DFT results

[GGA-PBE] Ni8PtMn3 in #123, +2.4% equibiaxial strain in (001): volume per atom = 12.1 A^3/atom
[r²SCAN] ordered Hf0.25Ti0.75Si2 in #38: volume per atom = 14.7 A^3/atom
[r²SCAN] ordered TiSi0.75Ge0.25 in #10, -1% equibiaxial strain in (100): volume per atom = 14.7 A^3/atom
[r²SCAN] NbVCN in #156: volume per atom = 9.9 A^3/atom
[GGA-PBE] Al4CuAu in #66, uniaxial [100] strain of +1.2%: volume per atom = 16.4 A^3/atom
[rev-vdW-DF2] ordered In0.75Ga0.25As in #160, uniaxial [0001] strain of +1.2%: volume per atom = 28.5 A^3/atom
[MACE-MPA-0 (machine-learned potential)] Ga7Te10 in #155, uniaxial [1-100] strain of -2.4%: volume per atom = 33.1 A^3/atom [experiment: unstrained Ga7Te10 (R32): volume = 31.10 Å³/atom (diffraction)]
[PET-OMat-S (machine-learned potential)] ordered Ga0.5Al0.5Sb in #115: volume per atom = 30.1 A^3/atom
[Stillinger-Weber (force field)] Zn6S3SeTe2 in #156, +1.6% equibiaxial strain in (0001): volume per atom = 23.8 A^3/atom
[GGA-PBE] AuCuSn2 in P-3m1, -4.5% uniaxial strain along [1-100]: volume per atom = 21.2 A^3/atom
[LDA] Sb4NI in #156: volume per atom = 25.4 A^3/atom
[LDA] ordered MoSe0.5Te1.5 in #156, uniaxial [11-20] strain of +2%: volume per atom = 23.7 A^3/atom
[GGA-PBE] NbHf5C6 in #12, +2.4% equibiaxial strain in (001): volume per atom = 12.7 A^3/atom
[GGA-PBEsol] Zn3SSe2 in P3m1: volume per atom = 21.2 A^3/atom
[GGA-PBEsol] Zn4Ni in #139: volume per atom = 15.8 A^3/atom
[MACE-MPA-0 (machine-learned potential)] ordered In0.5Ga0.5P0.5Sb0.5 in #160: volume per atom = 28.0 A^3/atom
[r²SCAN] CdSiO3 in #155: volume per atom = 10.2 A^3/atom [experiment: CdSiO3 (P21/c): volume = 12.62 Å³/atom (293 K, diffraction)]
[LDA] Si in Pm-3m, started as Pm-3m: volume per atom = 15.7 A^3/atom [experiment: Si (Fd-3m): volume = 20.02 Å³/atom (298 K, diffraction)]
[WC] Pb5C3Ge2 in #156: volume per atom = 23.3 A^3/atom
[GGA-PBEsol] beta-MoGe2 in I4/mmm, -1% biaxial strain in the (001) plane: volume per atom = 14.6 A^3/atom [experiment: unstrained MoGe2 (Pnma): volume = 15.65 Å³/atom (diffraction)]
[GGA-PBE] Zn3Mn2Ca in #191: volume per atom = 17.9 A^3/atom
[MACE-MPA-0 (machine-learned potential)] FeRuTi2 in #123: volume per atom = 13.8 A^3/atom
[MACE-MPA-0 (machine-learned potential)] ordered Hf0.5Ti0.5SnO4 in #121: volume per atom = 11.4 A^3/atom
[r²SCAN] ZnBe2F6 in #21: volume per atom = 14.9 A^3/atom
[LDA] Co3Ni2Si10 in C2/m: volume per atom = 12.3 A^3/atom
[GGA-PBEsol] NaAgS in #63: volume per atom = 20.6 A^3/atom
[SevenNet-l3i5 (machine-learned potential)] NbTi3O8 in P2/m, +1% biaxial strain in the (010) plane: volume per atom = 11.2 A^3/atom
[r²SCAN] TiLaO2Te in #123: volume per atom = 18.7 A^3/atom
[GGA-PBE] Al2GaN3 in #71, +1% equibiaxial strain in (001): volume per atom = 9.0 A^3/atom
[LDA] RuSi2 in #225: volume per atom = 14.7 A^3/atom
[SevenNet-0 (machine-learned potential)] AlCoIrTi in #99: volume per atom = 13.4 A^3/atom
[GGA-PBEsol] TaW2 in Fmmm: volume per atom = 16.2 A^3/atom